Simulation summary

* MgMnCoPt intermetallic [No. 216]: LDA (VWN) net magnetic moment 1.1 μB per atom
* brookite TiO2 [Pbca]: PBEsol calculated smallest direct gap 2.305 eV [observed: band gap 3.2 eV (brookite, approximate)]
* MgS<sub>3</sub>Se<sub>2</sub>Zn<sub>4</sub> [No. 160]: PBEsol volume 21 Å³ per atom
* ordered Ge<sub>0.2</sub>Si<sub>0.8</sub>C [No. 156]: PET-MAD-S 1.6 (machine-learned potential) formation energy -0.2 eV per atom
* copper barium iron nitride (CuBa<sub>2</sub>Fe<sub>2</sub>N<sub>3</sub>) [No. 15]: MACE-MPA-0 (machine-learned potential) shear modulus (Hill average) 25.21 GPa, Young's modulus (Hill average) 66.57 GPa, Poisson's ratio (Hill average) 0.320, longitudinal speed of sound in a polycrystal 3.996 km/s, transverse speed of sound in a polycrystal 2.056 km/s, elastic Debye temperature 266.0 K
* ordered GaTe<sub>0.5</sub>Se<sub>0.5</sub> [No. 156]: HSE06+D3 calculated band gap 1.3 eV [observed: GaTe0.5Se0.5 (alloy, monoclinic, C2/m): band gap 1.8 eV (nanostructure, photoluminescence)]
* rhodium zinc antimonide (Rh<sub>3</sub>Zn<sub>2</sub>Sb) [No. 164], uniaxial strain ε = -2.4% along [11-20]: r2SCAN density of states within about 0.2 eV of the Fermi level 0.355 states/eV per atom
* VWFe<sub>4</sub> intermetallic [No. 216]: r2SCAN elastic constant C44 124.8 GPa, largest spin moment on one atom 2.429 μB, Poisson's ratio (Hill average) 0.254, longitudinal speed of sound in a polycrystal 5.865 km/s, transverse speed of sound in a polycrystal 3.369 km/s, elastic Debye temperature 479.7 K
* Rh<sub>6</sub>CoPt intermetallic [No. 65]: MACE-MPA-0 (machine-learned potential) (remark: without LO-TO splitting) highest zone-center phonon frequency 229 cm⁻¹
* ScCrO4 [I41/amd], spins alternating (001) planes: PBEsol net magnetic moment 0.0 μB per atom
* TaCo4 [I4/m]: SOGGA11 (remark: doubtful: it relaxed to a cell whose proportions differ from the given one's by over 8%) net magnetic moment 0.8 μB per atom
* GeSi<sub>3</sub>Sn<sub>2</sub> [No. 156], -3% (0001) biaxial strain, out-of-plane dimension fixed: GFN1-xTB (tight binding) energy relative to the unstrained cell 21.95 meV/atom, mean in-plane stress, positive in tension -4.721 GPa
* Al<sub>2</sub>LuMg<sub>3</sub>N<sub>3</sub>O<sub>3</sub> [No. 12]: HSE06 mean electron effective mass 0.29 electron masses
* hafnium ruthenium germanide (Hf<sub>2</sub>RuGe) [No. 11]: HSE06 calculated band gap 0.0 eV
* barium palladium germanide (BaPd<sub>3</sub>Ge) [No. 107]: optB88-vdW calculated band gap 0.0 eV
* RbBrI6 [R-3m]: DD-RSH-CAM onset of strong absorption (10 per μm) 2.770 eV, reflectance at 589 nm 20.98 %, refractive index at 193 nm 1.675, extinction coefficient at 193 nm 0.098
* yttrium fluoride (YF<sub>3</sub>) [No. 59]: PBEsol density 5.272 g/cm³, mean distance to the nearest neighbour 2.311 Å, lattice constant a 3.680 Å, lattice constant b 4.830 Å, lattice constant c 5.172 Å, mean distance from the Y site to its 10 nearest neighbours 2.388 Å [observed: YF3 (Pnma): density 5.069 g/cm³]
* LiMgAg<sub>2</sub>Au<sub>3</sub> intermetallic [No. 5]: r2SCAN density of states within about 0.2 eV of the Fermi level 0.249 states/eV per atom, shear modulus (Hill average) 23.90 GPa, Young's modulus (Hill average) 65.52 GPa, Poisson's ratio (Hill average) 0.371, longitudinal speed of sound in a polycrystal 3.283 km/s, transverse speed of sound in a polycrystal 1.488 km/s
* titanium tin niobium selenide (TiSn<sub>2</sub>NbSe<sub>8</sub>) [No. 156], -1% biaxial strain parallel to (0001): rVV10 volume 25 Å³ per atom
* copper cobalt tin sulfide (Cu<sub>2</sub>CoSnS<sub>4</sub>) [No. 42], uniaxial strain ε = -3% along [010]: PBEsol lattice constant a 7.532 Å, lattice constant b 7.334 Å, lattice constant c 10.68 Å, density 4.875 g/cm³, mean distance to the nearest neighbour 2.245 Å, shortest distance from S to its first shell of neighbours 2.198 Å [observed: unstrained Cu2CoSnS4 (tetragonal, I-42m): density 4.56 g/cm³ (calculated from lattice parameters, X-ray)]
* barium calcium oxide (BaCa<sub>5</sub>O<sub>6</sub>) [No. 12]: rigid-ion Morse (force field) (remark: without LO-TO splitting) highest zone-center phonon frequency 551 cm⁻¹
* Cr<sub>3</sub>Pt<sub>7</sub> intermetallic [No. 12]: MACE-MPA-0 (machine-learned potential) (remark: without LO-TO splitting) highest zone-center phonon frequency 206 cm⁻¹
* Al<sub>2</sub>Ga<sub>3</sub>P<sub>4</sub>Sb [No. 44]: r2SCAN (remark: doubtful) hole mass (harmonic mean over directions) 0.381 m_e
* lithium uranium oxide (Li<sub>4</sub>UO<sub>5</sub>) [No. 87], +0.75% biaxial strain parallel to (001): PBEsol volume 10 Å³ per atom
* TaCo<sub>3</sub>Al<sub>2</sub> intermetallic [No. 123]: HISS density of states within about 0.2 eV of the Fermi level 0.293 states/eV per atom
* scandium tantalum cobalt silicide (ScTaCoSi<sub>2</sub>) [No. 12], 8 GPa: r2SCAN+rVV10 density of states within about 0.2 eV of the Fermi level 0.592 states/eV per atom
* barium strontium iridium oxide (BaSrIrO<sub>4</sub>) [No. 65]: SevenNet-l3i5 (machine-learned potential) highest zone-centre vibration of the computed cell 615.3 cm⁻¹, energy relative to the Cmcm order -8.007 meV/atom
* MgO<sub>6</sub>Si<sub>2</sub>Zn [No. 156], at the lattice parameters of CdZnSi<sub>2</sub>O<sub>6</sub>: r2SCAN median energy of the optical transitions 9.987 eV
* sodium uranium fluoride (NaUF<sub>6</sub>) [No. 148]: PBEsol+SOC calculated band gap 0.7 eV
* La2Rh4NiAs3 [P-4m2]: PBEsol (remark: doubtful) spin polarisation near the Fermi level -15.70 %, largest spin moment on one atom 0.343 μB
* CdO<sub>7</sub>Si<sub>2</sub>Ti [No. 5]: GW (G₀W₀@HSE06) calculated band gap 5.7 eV
* nickel tungsten antimonide (NiWSb<sub>2</sub>) [No. 194]: PBEsol volume 18 Å³ per atom